Calculated properties

With PBE, we obtain for the α-cristobalite-like carbon dioxide (100) surface (8.0 Å thick) an electron affinity of 3.37 eV.
With HSE06@PBE, we obtain for the (001) surface of anatase-type ZrO2 (space group I41/amd) (13.5 Å film) an electron affinity of 2.10 eV. Experimentally, ZrO2 (phase not stated) has an electron affinity of 2.5 eV.
With PBEsol+D3(BJ), we obtain for the (11-20) surface of InAlPSb (space group R3m) (8.5 Å film) an electron affinity of 3.88 eV.
Calculations on the (001) surface of AlTaO4 (space group P2/c) (9.9 Å film) with PBE yield an electron affinity of 3.79 eV.
Calculations on the trigonal GaAl2P3 (11-20) surface (space group #156) (9.7 Å thick) with PBE yield an electron affinity of 4.61 eV.
With r2SCAN+rVV10, we obtain for a sheet of SnHfO3 (space group R-3) (1 layer) an electron affinity of 1.85 eV.
Calculations on the orthorhombic SnSi2 (010) surface (space group #44) (H-passivated thin film, t = 18.4 Å) with PBEsol yield an electron affinity of 3.97 eV.
Calculations on a sheet of HfSSe (space group C2/m) (3 layers) with optB88-vdW yield an electron affinity of 5.29 eV.
Calculations on the monoclinic LiAgSe (100) surface (space group #4) (8.2 Å thick) with vdW-DF-cx yield an electron affinity of 3.36 eV.
With r2SCAN, we obtain for the (11-20) surface of ScCuS2 (space group P3m1) (5.6 Å film) an electron affinity of 3.92 eV.
Calculations on the 2H-silicon carbide (10-10) surface (H-passivated thin film, t = 21.4 Å) with PBE yield an electron affinity of 2.46 eV.
Calculations on a sheet of skippenite (Bi2Se2Te) (space group R-3m) (2 layers) with LDA yield an electron affinity of 5.06 eV.
Calculations on the (010) surface of HfZrO4 (space group Pc) (15.7 Å film) with PBEsol yield an electron affinity of 3.61 eV.
With r2SCAN, we obtain for a sheet of Bi2S3 an electron affinity of 4.30 eV.
Calculations on the cubic copper(I) oxide (111) surface (space group #224) (7.3 Å thick) with PBEsol yield an electron affinity of 4.26 eV. In experiments on Cu2O (cuprite, Pn-3m), the electron affinity is 3.2 eV.
Calculations on the rhombohedral CdZnO2 (11-20) surface (space group #160) (6.7 Å thick) with PBEsol yield an electron affinity of 4.90 eV.
Calculations on the CuPt-ordered AlGaAs2 (11-20) surface (space group #160) (8.1 Å thick) with PBE yield an electron affinity of 4.05 eV.
With AM05, we obtain for the rhombohedral Al4PAs2Sb (11-20) surface (space group #160) (6.1 Å thick) an electron affinity of 4.88 eV.
Calculations on the monoclinic Ge5STe4 (010) surface (space group #8) (8.3 Å thick) with HSE06 yield an electron affinity of 3.88 eV.
Calculations on a sheet of SnSSe with PBEsol (remark: doubtful) yield an electron affinity of 5.09 eV.
Calculations on the (100) surface of Mg4ZnS5 (space group C2/m) (5.3 Å film) with r2SCAN yield an electron affinity of 3.38 eV.
Calculations on a freestanding sheet of 3R-tungsten disulphide (space group #160) (4-layer) with PBE (remark: doubtful) yield an electron affinity of 3.73 eV.
With PBEsol, we obtain for the (110) surface of ZnTe (space group F-43m) (13.1 Å film) an electron affinity of 3.75 eV. Experimentally, ZnTe (cubic, F-43m) has an electron affinity of 3.53 eV (298 K).
Calculations on a freestanding sheet of trigonal In2SeS (space group #164) (1 ML) with HSE06@PBE (remark: doubtful) yield an electron affinity of 4.31 eV.
With r2SCAN, we obtain for the tetragonal lanthanum copper oxyselenide (100) surface (space group #129) (8.0 Å thick) an electron affinity of 1.88 eV.
With PBEsol, we obtain for the wurtzite zinc(II) selenide (10-10) surface (space group #186) (3.5 Å thick) an electron affinity of 3.44 eV. In experiments on ZnSe (F-43m), the electron affinity is 3.9 eV.
With PBEsol, we obtain for the (11-20) surface of HgZn2SeTe2 (space group P3m1) (4.3 Å film) an electron affinity of 3.49 eV.
With r2SCAN+rVV10, we obtain for the zinc-blende aluminum nitride (110) surface (4.6 Å thick) an electron affinity of 3.29 eV. As measured, AlN (P63mc) has an electron affinity of 1.9 eV.
Calculations on a sheet of PbBrI (space group P3m1) (2 layers) with WC (remark: doubtful) yield an electron affinity of 4.11 eV.
With LDA, we obtain for a freestanding sheet of monoclinic BiInSb2Te6 (space group #8) (1 ML) (remark: doubtful) an electron affinity of 4.65 eV.
Calculations on Zn substituting for Mg in a sheet of MgI2 (1 in 12) with r2SCAN yield an electron affinity of 3.48 eV.
With HSEsol, we obtain for the (11-20) surface of Pb5SeTe4 (space group R-3m) (4.5 Å film) an electron affinity of 3.48 eV.